According to r2SCAN+rVV10, a Ba₈Bi₄O₁₇(11-1) slab [No. 8] (remark: perhaps lowered by a distortion) has a surface energy of 0.8 J/m2.

According to r²SCAN, Mn₅Si₂ [No. 92] (remark: the magnetic order is undecided) has a magnetic moment of 0.1 μB/atom.

According to r²SCAN, CaGaO(BO3) [Ccc2] has a density of 3.26 g/cm³, an energy above competing phases of 12 meV/atom and a cohesive energy of 5.89 eV/atom.

At the r²SCAN level, an AgPTe(100) slab [No. 62] shows a work function of 4.5 eV.

According to r²SCAN, a NaCdGe(010) slab [No. 14] has a work function of 3.4 eV.

At the r2SCANh level, ordered GeTe₀.₅Se₀.₅ [No. 6] shows a computed band gap of 0.7 eV.

At the HSE06 level, NaInTe2 [I4/mcm] shows a computed least direct gap of 1.53 eV.

According to DD-RSH-CAM, Ba₃Ga₂O₆ [No. 139] has a computed band gap by DD-RSH-CAM of 3.74 eV.

At the r2SCAN+rVV10 level, KLiBi₂S₄ [No. 166] shows a shear modulus of 25 GPa and a Young's modulus of 64 GPa.

According to r²SCAN, NaCa₃VN₄ [No. 2] has a bulk modulus of 86 GPa.

According to HSEsol, PbMg₇Cd₂₄Te₃₂ [No. 42] has a computed band gap of 1.3 eV.

According to r²SCAN, the (10-10) surface of PtSi64 [R-3m] (remark: may be polar) has a surface energy of 1.5 J/m2.

According to r2SCAN+rVV10, orthorhombic LiGaSe₂ has a density-of-states mass of the electrons of 0.30 mₑ, a density-of-states mass of the holes of 1.09 mₑ, an electrons' least distance to the next band, among the states near their edge of 0.43 eV, an electron mass in the lightest direction of 0.27 mₑ, an electron mass in the heaviest direction of 0.37 mₑ and a distance from the electrons' edge to the other spin's of 0.00 eV.

According to r²SCAN, the (110) surface of Co2TaGa [Fm-3m] (remark: on (110), with the saddle 0.43 eV below the gas) has a barrier to splitting gaseous H2 in r2SCAN of 0 eV.

According to r2SCAN+rVV10, Y₂OBr₂ [No. 12] (remark: the magnetic order is undecided) has a largest atomic moment of 0.12 μB, a magnetisation of 0.09 T and a size of the spin polarisation at Fermi level of 12 %.

At the r²SCAN level, Ta₅Rh [No. 65] shows a magnetic moment of 0.0 μB/atom.

At the r²SCAN level, ErAgGe [No. 189] shows a volume of 20 Å³/atom. In the lab, it shows a volume of 20.03 Å³/atom (diffraction).

At the DFT (HSE06) level, Mn4RhS8 [C2/m] (start: HSE06) shows a band gap of the HSE06 run from which G0W0 starts of 0.23 eV.

At the derived from HSE06, and from the study of doping limits (r2SCAN, against HSE06's band edges) level, delafossite CuGaO2 [R-3m] shows a span between the two doping limits of 2.51 eV.

At the LDA level, a Ni₂NbSn(221) slab [No. 225] (spin-unpolarized) shows a surface energy of 1.8 J/m2.

At the LDA level, CaNi3 [R-3m] shows a shear modulus of 61 GPa and a Young's modulus of 160 GPa.

According to optB86b-vdW, BiSbTe₃ [No. 160] has an exfoliation energy of 24.5 meV/Å².

At the r2SCAN+rVV10 level, Cs₂Pd₃S₄ [No. 69] shows a formation energy of -0.9 eV/atom.

At the G0W0@r2SCAN, before the exciton level, Ti₃SnO₈ [No. 71] shows a computed band gap by G0W0, before the exciton of 3.46 eV.